Simulation summary

Compound & Symmetry & System & Theory & Volume [Å³/atom] & observed \\
\hline
Pb₂Zr₃O₈ & C2/m & - & DFT (r2SCAN) & 16.1 & - \\
Bi₂Te₂S & Pnma & - & r2SCAN+rVV10 & 31.2 & Bi2Te2S (R-3m): volume 32.48 Å³/atom (diffraction) \\
BiPdS & P2₁3 & - & r2SCAN+rVV10 & 21.0 & - \\
YPdGa & Pnma & - & DFT (r2SCAN) & 19.6 & - \\
Sr3(AsO4)2 & R-3m & - & hybrid DFT (HSE06) & 14.0 & - \\
HfZr₇ & P6̄m2 & - & DFT (r2SCAN) & 23.4 & - \\
Cu2HgSnSeS3 & Cm & - & r2SCAN+rVV10 & 21.8 & - \\
Sc₂SeS₂ & C2/m & - & DFT (r2SCAN) & 22.3 & - \\
Cs₃Ca₂Br₇ & I4/mmm & - & DFT (r2SCAN) & 39.7 & - \\
sulvanite-type copper niobium selenide & - & - & DFT (r2SCAN) & 22.7 & - \\
Ga₃₆PN₃₅ & P3m1 & - & r2SCANh & 11.5 & - \\
tin telluride (SnTe) & R3m & - & DFT (r2SCAN) & 32.9 & SnTe (Fm-3m): volume 31.55 Å³/atom (diffraction) \\
wurtz-stannite Cu₂MnSiSe₄ & - & - & r2SCAN+rVV10 & 21.4 & - \\
La₁₁YAu₁₂Bi₁₆ & P4̄ & - & HSEsol & 26.8 & - \\
La₃Si & Pnma & - & DFT-PBEsol & 29.6 & - \\
Ni₄Ga₃Si & Im3̄m & - & DFT (r2SCAN) & 11.6 & - \\
PdIn₁₅As₁₆ & I4̄2m & - & r2SCAN+rVV10 & 27.7 & - \\
chalcopyrite magnesium germanium arsenide & - & - & DFT-PBEsol & 24.6 & - \\
Tm₂O₂(CN₂) & P3̄m1 & - & DFT (r2SCAN) & 13.2 & - \\
Na₃GeTe₃ & C2/c & - & r2SCAN+rVV10 & 31.1 & - \\
Y₅Ni₂Bi & I4/mcm & - & r2SCAN+rVV10 & 24.7 & - \\
Zr8C4O & P-4m2 & - & DFT (r2SCAN) & 15.8 & - \\
Bi₈MgGe₇Se₂₀ & Cm & no spin & r2SCAN+rVV10 & 26.1 & - \\
ScHf₄₄B₉₀ & Cmmm & - & DFT (r2SCAN) & 9.9 & - \\